DFT results

At the MACE-MPA-0 (machine-learned potential) level, NbO2 (space group No. 88) ((001) biaxial strain, ε = -1.5%) shows a volume of 12.0 Å³ per atom.
According to PBEsol, Y3Pd4 (space group R-3) (+1.5% uniaxial strain along [0001]) has a volume of 20.0 Å³ per atom.
According to PET-MAD-S 1.6 (machine-learned potential), V2N (space group No. 141) has a volume of 10.5 Å³ per atom.
At the CHGNet 0.3.0 (machine-learned potential) level, SnSi2CGe2 (space group No. 156) (pressurized to 2 GPa) shows a volume of 17.2 Å³ per atom.
In experiments on unstrained TiFe2 (P63/mmc), the volume is 12.89 Å³/atom (diffraction). According to EAM (force field), hexagonal Laves phase TiFe2 ((11-20) biaxial strain, ε = -1%) has a volume of 13.1 Å³ per atom.
At the PBEsol level, CuFeSe2 (space group No. 156) (+1.5% equibiaxial strain in (0001), other strain components zero) shows a density of states within about 0.2 eV of the Fermi level of 1.066 states/eV per atom, a mean Fermi velocity of 1.803 10⁵ m/s, a spin polarisation near the Fermi level of -39.66 % and a largest spin moment on one atom of 3.129 μB.
According to MACE-MPA-0 (machine-learned potential), NbZrO4 (space group No. 123) (+3.6% [110] uniaxial strain) has an energy relative to the unstrained cell of 19.30 meV/atom and a uniaxial stress, positive in tension of 15.37 GPa.
According to PBEsol, layered LiNiO2 ((0001) biaxial strain, ε = +1.2%) has a volume of 8.4 Å³ per atom.